DFT results

We ran r2SCAN on ScZr3Zn8 in P3m1 and found that its average atomic basin volume of scandium from Bader analysis is 12.3 Å^3, its average atomic basin volume of zirconium from Bader analysis is 17.3 Å^3 and its average atomic basin volume of zinc from Bader analysis is 16.9 Å^3.
We ran r2SCAN on Co3Au2Ga8 in Cmmm and found that its NN Co–Ga separation is 2.42 angstrom and its NN Au–Ga separation is 2.60 angstrom.
When V2Cr3Ge in P63/mmc is calculated with r2SCAN, the average atomic basin volume of vanadium from Bader analysis is 11.3 Å^3, the average atomic basin volume of chromium from Bader analysis is 12.3 Å^3 and the average atomic basin volume of germanium from Bader analysis is 16.4 Å^3.
We ran HSE06 on Ag2AuInBr6 in R3 and found that its calculated smallest direct gap is 2.20 eV, its calculated band gap in the presence of spin-orbit coupling is 2.05 eV and its calculated smallest same-k valence-to-conduction gap with SOC is 2.13 eV.
When NaLiPuCl6 in P-31c is calculated with r2SCAN+rVV10, the net spin moment is 0.44 μB per atom.
We ran r2SCAN on LiAgSiF6 in P-31c and found that its electron effective mass m* is 0.66 m_e.
We ran r2SCAN+rVV10 on Fr6At2Br3 in C2/m and found that its electric field gradient V_zz at At is 2.88 ×10²¹ V/m² and its asymmetry parameter of the electric field gradient at At is 0.07.
When C14H15BrN2O in P-1 is calculated with r2SCAN+rVV10, the conduction-band effective mass at 7° from [110] is 2.4 m_e, the electron effective mass at 7° from the c axis is 11 m_e and the conduction-band effective mass at 17° from [1−10] is 25 m_e.
When ScZr2NiCu2Ga3 in Amm2 is calculated with r2SCAN, the interband ε_2 averaged over 800–2500 nm is 33.
Measurements on C8H10Br2 (C2/c) find a volume of 11.16 Å³/atom (298 K, diffraction). We ran r2SCAN+rVV10 on C8H10Br2 in C2/c and found that its atomic volume is 10.3 Å3/atom.
When Co2Si-type Sr2Ge is calculated with r2SCAN, the hole effective mass along b is 0.37 m_e, the effective hole mass parallel to a is 0.54 m_e and the c-axis hole effective mass is 2.5 m_e.
When CuHP2O6 in C2/c is calculated with r2SCAN+rVV10, the Bader partial charge averaged over Cu sites is 0.75 e, the Bader partial charge averaged over H sites is 0.69 e, the Bader partial charge averaged over P sites is 3.88 e and the Bader partial charge averaged over O sites is -1.53 e.